First-principles data

Calculations on FeAs (space group No. 216) with PET-OMat-S (machine-learned potential) yield an energy difference ΔE with respect to the P63/mmc phase of 456.3 meV per atom.

With GW (G0W0 from PBE), we obtain for LiH (space group No. 225) a calculated band-gap energy of 4.81 eV.

With GGA-PBEsol, we obtain for ThSn2O6 (space group No. 162) an elastic Debye temperature θ_D of 409.4 K.

With GGA-PBE, we obtain for InSc2N3 (space group No. 164) (+1.6% equibiaxial strain in (0001)) a lattice strain Δd/d_0 of the (0001) planes of -0.780 %.

With GGA-PBE, we obtain for Sr2HfTaO6 (space group No. 12) a volume of 13.7 Å³ per atom.

Calculations on a sheet of TiReS4 (+0.75% biaxial strain in its plane) with CHGNet 0.3.0 (machine-learned potential) yield a strain-induced change in total energy of 0.107 meV per atom and a mean in-plane stress (σ_xx + σ_yy)/2 (negative in compression) of 0.153 N/m.

With GGA-PBE, we obtain for ordered Sn0.75Si0.25O2 (space group No. 12) an electron effective mass m* of 0.22 m_0.

Calculations on GeSiO4 (space group C2) (+0.75% biaxial strain in the (001) plane) with PET-MAD-S 1.6 (machine-learned potential) yield a strain-induced change in total energy of 0.376 meV per atom and a direction-averaged in-plane stress σ_ip (positive for tension) of 0.525 GPa.

With rev-vdW-DF2, we obtain for ordered ReS1.5Se0.5 (space group No. 6) (remark: doubtful: it includes the strain energy of another functional's geometry) a heat of formation of -0.43 eV atom⁻¹.

With LDA, we obtain for CaGa2P2 (space group No. 194) (external pressure of 2 GPa) a wavenumber of the lowest-lying optical phonon at the Brillouin zone centre (negative if imaginary) of 54.86 cm^-1.

With GGA-PBEsol, we obtain for Cu2IrAg (space group C2/m) a ρ_calc of 13.05 g/cm^3, a mean nearest-neighbor separation of 2.610 Å, a length of lattice vector a of 8.656 Å, a lattice parameter b of 2.644 Å, a unit cell dimension c of 4.816 Å and a conventional-cell β of 99.44 °.

Calculations on CuIn2 (space group No. 164) (external pressure of 2 GPa) with GGA-PBEsol yield a length of lattice vector a of 3.274 Å, a unit cell dimension c of 6.282 Å, a ρ_calc of 8.346 g/cm^3, a mean nearest-neighbor separation of 2.673 Å, a minimum first-shell distance around In of 2.673 Å and a maximum first-shell bond length around indium of 2.673 Å.

Calculations on ordered Sr0.5Ca0.5RuO3 (space group No. 44) (-1% axial strain in the [100] direction) with GGA-PBEsol yield a volume of 11.6 Å³ per atom.

With GGA-PBE, we obtain for ordered NbAs0.5P0.5 (space group No. 44) (-0.5% equibiaxial strain in (001)) a maximum first-shell bond length around arsenic of 2.626 Å and a lattice strain Δd/d_0 of the (001) planes of 0.489 %.

Calculations on AlTaO4 (space group No. 119) with r2SCAN+rVV10 yield a calculated band-gap energy of 2.75 eV.

Calculations on K2MnV2O7 (space group No. 113) with PBE+U yield a volume of 18.1 Å³ per atom.

Calculations on InAl2N3 (space group No. 36) (+1.5% axial strain in the [001] direction) with GGA-PBEsol (remark: doubtful) yield a direction-averaged hole mass m_h (harmonic mean) of 0.660 m_0.

With GGA-PBEsol, we obtain for TiNb2N3 (space group No. 12) a length of lattice vector a of 10.19 Å, a lattice parameter b of 3.040 Å, a unit cell dimension c of 8.650 Å, a ρ_calc of 7.550 g/cm^3, a mean nearest-neighbor separation of 2.129 Å and a conventional-cell β of 115.1 °.

With PET-OMat-S (machine-learned potential), we obtain for 4H-SiC (-2.4% axial strain in the [0001] direction) a volume of 10.3 Å³ per atom. In experiments on unstrained SiC (R3m), the volume is 10.33 Å³/atom (diffraction).

Calculations on ordered AlP0.25As0.75 (space group No. 156) with GFN1-xTB (tight binding) yield an incompressibility of 68 GPa.

Calculations on wurtzite ZnO (+2.4% uniaxial deformation along [0001], cell otherwise fixed) with r²SCAN yield a wavenumber of the lowest-lying optical phonon at the Brillouin zone centre (negative if imaginary) of 94.21 cm^-1.

Calculations on ordered Sn0.125Si0.875 (space group No. 6) (+1% equibiaxial strain in (001)) with PET-OMat-S (machine-learned potential) yield a volume of 22.4 Å³ per atom.

Calculations on HfZrS2Se2 (space group P3m1) (+2.4% biaxial strain in the (0001) plane) with LDA yield a volume of 23.0 Å³ per atom.

With GGA-PBEsol, we obtain for beta-MoSi2 (space group No. 180) (+1.2% equibiaxial strain in (0001)) a strain-induced change in total energy of 4.894 meV per atom and a direction-averaged in-plane stress σ_ip (positive for tension) of 4.912 GPa.